DFT results

Calculations on Cs2HF in R-3m (+2.4% uniaxial strain along [0001]) with LDA (remark: doubtful; without LO-TO splitting) yield a maximum zone-center phonon frequency (no LO-TO splitting) of 638 cm^-1. In experiments on unstrained MgO (rocksalt, Fm-3m), the highest zone-centre phonon is 396 cm⁻¹ (single crystal, 300 K, infrared spectroscopic ellipsometry). With LDA, we obtain for MgO (under uniaxial strain of -2.4% in the [111] direction) (remark: without LO-TO splitting) a maximum zone-center phonon frequency (no LO-TO splitting) of 432 cm^-1.